{"compound": "Ca3PbF8 (calcium lead fluoride)", "space_group": "Pm-3m", "method": "DFT (PBE)", "static dielectric constant": 12}
{"compound": "CaCd2P2 (calcium cadmium phosphide)", "space_group": "P-3m1", "method": "DFT (PBEsol)", "remark": "doubtful", "static dielectric constant": 22}
{"compound": "HfSnO4", "space_group": "Cmmm", "system": "-0.8% biaxial strain in the (100) plane", "method": "DFT (PBE)", "static dielectric constant": 17}
{"compound": "GeSiN2O", "space_group": "Cc", "system": "under uniaxial strain of +1% in the [010] direction", "method": "DFT (PBEsol)", "static dielectric constant": 7}
{"compound": "PbSb2O6-type SrSb2O6", "system": "biaxial ε∥ = +1.5%, (0001) plane", "method": "DFT (PBE)", "static dielectric constant": 10}
{"compound": "ilmenite CdTiO3", "space_group": "R-3", "method": "DFT (PBE)", "static dielectric constant": 24, "experimental value": "static permittivity 20 (powder, along c, infrared reflectance)"}
{"compound": "HfO2", "space_group": "P42/nmc", "method": "r2SCAN meta-GGA", "remark": "doubtful: two programs disagree under PBEsol", "static dielectric constant": 121, "experimental value": "HfO2 (phase not stated): static permittivity 25 (bulk value)"}
{"compound": "ordered Ga1.5Al0.5O3", "space_group": "R3", "system": "under uniaxial strain of -0.75% in the [0001] direction", "method": "DFT (PBEsol)", "static dielectric constant": 14}